the Au-Cu-Sn compound Au₅CuSn₆ (C2/m) was studied in MACE-MPA-0 (machine-learned potential), where its lowest optical phonon frequency at Γ (imaginary shown as negative) equals 28.04 cm^-1.
Within DFT-PBEsol, Hg₃Te₂Br₂ (I2₁3) is found to have a calculated largest energy gap near the Fermi level of 1.769 eV and a calculated HOMO-LUMO gap of 1.769 eV. When Hg3Te2Br2 (I213) is measured, the band gap is 2.7 eV (cubic).
Within RPBE, Co substituting for Si (site 8 of 9) in GeSi9 (Cm) (1 in 27) is found to have a calculated HOMO-LUMO gap of 0.000 eV.
A neutral Cl antisite on the Br site in Na₂ClBr (R3̄m) (28-atom cell) was studied in r2SCAN+rVV10, where its calculated largest energy gap near the Fermi level equals 5.124 eV and its calculated HOMO-LUMO gap equals 5.124 eV.
The (10-11) surface of BeF2 (P6222) (13.3 Å film) was studied in DFT-PBEsol, where its valence band maximum below the vacuum level equals 8.85 eV.
A nanosheet of Ge₂SSe (Pmc2₁) (2 layers) was studied in rev-vdW-DF2 (remark: doubtful), where its valence band maximum below the vacuum level equals 4.76 eV. Measurements on Ge2SSe (alloy, Pnma) find an ionisation energy of 5.6 eV (XPS).
A nanosheet of Ge₂Si (I4/mmm) (1 layer) was studied in DFT-r2SCAN (remark: doubtful), where its density of states within about 0.2 eV of the Fermi energy equals 0.416 states/eV per atom.
Within HSEsol, a sheet of C (R-3m) (1 layer) (remark: doubtful) is found to have a work function Φ of 4.35 eV. As measured, C (graphene) has a work function of 4.5 eV (monolayer, neutral graphene).